Neutral As_P (site 3 of 3) in Al3 As4 Ga4 P3 [Imm2, no. 44] (calculated in a cell of 28 atoms) was studied in hybrid DFT (HSE06), where its theoretical widest gap near the Fermi level equals 1.987 eV and its theoretical gap between filled and empty levels equals 1.987 eV. Within hybrid DFT (HSE06), Si substituting for Ga in GaAl2AsSb2 [I-4m2] (1 in 5) is found to have a theoretical widest gap near the Fermi level of 0.965 eV and a theoretical gap between filled and empty levels of 0.000 eV. Within hybrid DFT (HSE06), P_O (2-fold site) in Dy1 K3 O8 V2 [P-3m1, no. 164] (P doping level: 12.5%) (remark: not the ground state; doubtful: the run may have ended in a false, metastable or unconverged electronic or spin state) is found to have a theoretical widest gap near the Fermi level of 1.990 eV, a theoretical gap between filled and empty levels of 0.257 eV and a largest spin moment on one atom of 5.133 μB. Br6 K2 Te1 [P2₁/c, no. 14] was studied in evGW0@r2SCAN, where its theoretical widest gap near the Fermi level equals 4.217 eV and its theoretical gap between filled and empty levels equals 4.217 eV. Experiment gives it an optical gap of 2.17 eV (optical).